Calculated properties

PET-OMat-S (machine-learned potential) predicts that ordered Hf0.5Zr0.5N (Fdd2) has a volume of 11.9 Å³/atom.
PET-OMat-S (machine-learned potential) gives cotunnite (PbCl2) (Pnma) (+3.6% biaxial strain in the (010) plane) a volume of 29.6 Å³/atom. In the lab, unstrained PbCl2 (Pnma) shows a volume of 25.91 Å³/atom (diffraction).
DFT (PBEsol) predicts that bcc Tl has a volume of 28.3 Å³/atom. In the lab, Tl (Im-3m) shows a volume of 29.25 Å³/atom (diffraction).
PET-MAD-S 1.6 (machine-learned potential) predicts that YSc5N6 (Pmmm) has a volume of 11.8 Å³/atom.
PET-OMat-S (machine-learned potential) gives Co3Pd (Imm2) (-2.4% (010) biaxial strain) a volume of 11.6 Å³/atom.
PET-OMat-S (machine-learned potential) predicts that ordered Ge0.125Si0.875 (R3) (+1.6% (0001) biaxial strain) has a volume of 19.2 Å³/atom.
r2SCAN meta-GGA gives CuBiTe2 (R-3m) (at 1.5 GPa) a volume of 26.2 Å³/atom.
DFT (PBE) gives Ga2Al2N3As (P3m1) (-1% uniaxial strain along [11-20]) a volume of 13.5 Å³/atom.
GFN1-xTB (tight binding) predicts that 4H-SiC (P63mc) (+4.5% biaxial strain in the (0001) plane) has a volume of 12.2 Å³/atom. As measured, unstrained SiC (51-layer polytype, R3m) has a volume of 10.34 Å³/atom (diffraction).
r2SCAN meta-GGA predicts that ScInBi2O6 (R3) has a volume of 14.2 Å³/atom.
PET-OMAD-S (machine-learned potential) gives Al2NP (P3m1) (at 3 GPa) a volume of 14.6 Å³/atom.
DFT (PBEsol) predicts that Sn5Si3 (P1) (-0.8% biaxial strain in the (001) plane) has a volume of 25.3 Å³/atom.